Comparing methods with experiment: volume

### Rh3Se8 (R-3)
| source | value | notes |
|---|---|---|
| r²SCAN+rVV10 | 19.51 Å³/atom | calculated |
| PBEsol | 19.05 Å³/atom | calculated |
| PET-OMAD-S (machine-learned potential) | 19 Å³/atom | calculated |
| PBE | 20.41 Å³/atom | calculated |
| r2SCAN | 19.83 Å³/atom | calculated |
| measured | 19.54 Å³/atom | diffraction |
| measured | 19.29 Å³/atom | diffraction |

### Sc2Rh5GaB2 (P4/mbm)
| source | value | notes |
|---|---|---|
| r2SCAN | 13.11 Å³/atom | calculated |
| PBE | 13.36 Å³/atom | calculated |
| measured | 13.06 Å³/atom | diffraction |

### K4PbO4 (P-1)
| source | value | notes |
|---|---|---|
| PBEsol | 20.47 Å³/atom | calculated |
| r2SCAN | 20.82 Å³/atom | calculated |
| MACE-MPA-0 (machine-learned potential) | 22.02 Å³/atom | calculated |
| PBE | 21.88 Å³/atom | calculated |
| r²SCAN+rVV10 | 20.58 Å³/atom | calculated |
| measured | 20.79 Å³/atom | diffraction |

### BaPr2NiO5 (Immm)
| source | value | notes |
|---|---|---|
| r²SCAN+U | 15.16 Å³/atom | calculated |
| r²SCAN+U+rVV10 | 15 Å³/atom | calculated |
| r2SCAN | 15.08 Å³/atom | calculated |
| measured | 14.85 Å³/atom | diffraction |